Compound; Space group; System; experiment; Method; Remark; Result
MnFePd₆; Fm3̄m, No. 225; neutral point defect Pd_Mn, 32-site supercell, all Δμ = 0 relative to the elemental phases; -; PBE; -; energy of formation 1.06 eV
CdI2-type MgBr₂; -; point defect Se_Br, doped at 1 in 18, biaxially strained by -0.5% in the (0001) plane; undoped MgBr2 (P-3m1): band gap = 8.2 eV; HSE06+D3(BJ); -; "calculated largest eigenvalue gap in the neighborhood of the Fermi level 3.434 eV; calculated HOMO-LUMO gap 1.698 eV; net spin magnetic moment per cell 1 μ_B; highest spin moment of any atom 0.495 μ_B"
hexagonal La₂O₂S (112̄0); -; 4.1-Å-thick slab; -; PBE; -; γ_surf 0.76 J/m²
ZrTe₂; P3̄m1, No. 164; neutral point defect Teᵢ, supercell of 27 atoms; -; PBE; -; electronic density of states near the Fermi level (within about 0.4 eV) 0.466 states/eV per atom
ordered Mg₀.₂Cd₀.₈Se (100); I4̄m2, No. 119; 8.6-Å-thick slab; -; PBE+D3(BJ); -; electron affinity 3.94 eV
AlBN₂; -; slab model of the (112̄0) surface, around 8 Å thick, {110} surface in the parent cubic setting, substitutional As on the outermost Al sites; -; PBEsol; -; "average distance from each atom to its closest neighbor 1.609 Å; thickness excluding van der Waals radii 7.749 Å; substituent–host NN distance in the slab 1.895 Å"
Cs₂Se₃ (100); Cmc2₁, No. 36; 16.2-Å-thick slab; -; PBEsol; -; ionization energy 4.37 eV
W2GeSi3; Amm2; -; -; PET-OMat-S (machine-learned potential); -; formation energy per atom -0.21 eV atom⁻¹
PtCuAl₄ (112̄0); R3̄m, No. 166; 4.1-Å-thick slab; -; PBE; -; E_vac − EF 4.31 eV
wurtzite GaN (101̄0); P6₃mc, No. 186; 11.2-Å-thick slab; -; PBE; -; γ_surf 1.56 J/m²
CrPd₃Co₂O₆; C2/m, No. 12; -; -; PBEsol; -; formation energy per atom -1.06 eV atom⁻¹
Co₂NiSi₆ (112̄0); P3̄m1, No. 164; 3.8-Å-thick slab; -; PBEsol; -; "average distance from each atom to its closest neighbor 2.280 Å; distance between the top and bottom atomic planes of the slab 2.089 Å; minimum distance between any two atoms 2.261 Å"
SnGe₂Se₂Te; P3m1, No. 156; point defect Ga_Sn, substitution level 1/4; -; PBEsol; -; substitution energy 0.23 eV
Cd₄Hg₄SSeTe₆; Pmm2, No. 25; -; -; r2SCAN; -; V/N 33.3 Å³ per atom
Hf₃Ge₂ (100); P4/mbm, No. 127; 14.2-Å-thick slab; -; PBEsol; -; γ_surf 2.37 J/m²
CdCl₂; R3̄m, No. 166; freestanding sheet, 3 monolayers; -; PBE+D3(BJ); -; electron affinity 4.31 eV
MoSe₂; -; vanadium at the Mo position in a sheet, V doping level: 25%; -; PBEsol; -; E_vac − EF 5.41 eV
HfTaNbC₃; I4mm, No. 107; -; -; MACE-MPA-0 (machine-learned potential); -; lowest Γ-point phonon frequency excluding acoustic modes (imaginary reported as negative) 124.4 cm-1
rutile-type IrO₂ (100); -; 11.4-Å-thick slab; -; MACE-MPA-0 (machine-learned potential); -; γ_surf 1.75 J/m²
HfWFe₄; P6₃mc, No. 186; -; -; PBEsol; doubtful; "a-axis lattice constant 4.705 Å; c-axis lattice parameter 7.785 Å; mass per unit volume 13.03 g/cc; average distance from each atom to its closest neighbor 2.460 Å; average distance between W and its 16 nearest neighbours 2.800 Å"
Ag (112̄0); R3̄m, No. 166; 4.3-Å-thick slab; -; SCC-DFTB (tight binding); -; electronic density of states near the Fermi level (within about 0.2 eV) 0.320 states/eV per atom
Ba4I7Cl; Pm; -; -; r2SCAN; -; V/N 41.3 Å³ per atom
CsScBr₂Cl; P4/mmm, No. 123; -; -; PBEsol; -; "electronic density of states near the Fermi level (within about 0.4 eV) 0.523 states/eV per atom; modulus of rigidity (Hill average) 18.67 GPa; E_VRH 47.45 GPa; highest Γ-point phonon frequency of the simulation cell 300.1 cm-1"
Ge₃C; C2/m, No. 12; -; -; r2SCAN; -; electronic density of states near the Fermi level (within about 0.4 eV) 0.058 states/eV per atom
monoclinic Ga₂O₃; -; point defect N_O (site 3 of 3), substitution level 1/18; -; r2SCAN+D3(BJ); -; substitution energy 4.62 eV
Bi₂In₂As₃Br₃; Cm, No. 8; -; -; PET-OMAD-S+D3(BJ) (machine-learned potential); -; V/N 26.8 Å³ per atom
TaWS₄; P6̄m2, No. 187; point defect La_Ta, substitution level 1/4; -; PBE; -; electronic density of states near the Fermi level (within about 0.4 eV) 0.289 states/eV per atom
ordered Mg₀.₅Hg₀.₅S; R3m, No. 160; point defect Li_Mg, substitution level 1/7; -; LDA; -; "calculated largest eigenvalue gap in the neighborhood of the Fermi level 0.838 eV; calculated HOMO-LUMO gap 0.000 eV"
hexagonal BaCoO₃; -; -; ordered moment = 0.53 μB (hexagonal, chains of face-sharing CoO6 octahedra, for Co, neutron powder diffraction); WC; -; "electronic density of states near the Fermi level (within about 0.4 eV) 0.438 states/eV per atom; spin polarization near the Fermi level -73.54 %; highest spin moment of any atom 0.781 μ_B"
Mg2LaTaO6; R-3; (11-20) surface, 8.4 Å film; -; RPBE; -; ionization energy 5.21 eV
GdY₂Fe₉; R3m, No. 160; -; -; PBE; -; "electronic density of states near the Fermi level (within about 0.4 eV) 1.073 states/eV per atom; spin polarization near the Fermi level -24.11 %; highest spin moment of any atom 6.590 μ_B"
SiGe3O8; C2; -; -; PBE; -; static εr 5.2